compound  space group  system  experiment  functional  remark  result
rhombohedral Sc₄SSe₃Te₂  No. 160  -  -  r2SCAN+D3(BJ)  without LO-TO splitting  highest Γ-point phonon frequency 312 cm⁻¹
orthorhombic W₃Rh₅ intermetallic  No. 38  external pressure of 1.5 GPa  -  r2SCAN  -  lattice parameter along the a axis 4.383 Å; unit cell dimension b 5.457 Å; lattice parameter c 9.551 Å; mass density 15.50 g/cc; mean distance to the closest neighbouring atom 2.692 Å; minimum distance from W to its nearest neighbors 2.687 Å
orthorhombic YMgAl intermetallic  No. 74  lattice fixed to that of CaMgAl  -  optB88-vdW  -  DOS near EF (about ±0.2 eV) 0.877 states/eV per atom
platinum  -  +2.25% biaxial (111) strain at constant perpendicular cell length  unstrained Pt (Fm-3m): plasma energy = 5.1 eV, plasma energy = 5.15 eV (Drude fit by eye to infrared optical constants); unstrained Pt (fcc, Fm-3m): plasma energy = 5.15 eV (optical)  PBEsol  -  Fermi-surface average of vF 4.068 10⁵ m/s; direction-averaged ωp 8.537 eV; Drude plasma frequency for light polarized in the basal plane 8.405 eV; free-carrier plasma energy in the c direction 8.796 eV; product of resistivity and electron mean free path, averaged over directions 3.631 10⁻¹⁶ Ω m²; resistivity–mean free path product in the basal plane 3.798 10⁻¹⁶ Ω m²
tetragonal PtCu intermetallic  No. 99  -  -  r2SCAN  -  room-temperature resistivity 6.0 μΩ cm
YNiZn4  P-6m2  -  -  LDA  -  DOS near EF (about ±0.2 eV) 0.533 states/eV per atom
tetragonal platinum indium phosphide Pt₅InP  No. 123  -  -  HSEsol  -  atomic volume 15.3 Å³ per atom
tetragonal ordered Mg₀.₅Zn₀.₅S  No. 122  external pressure of 1 GPa  -  PBEsol  -  static dielectric constant κ 7.7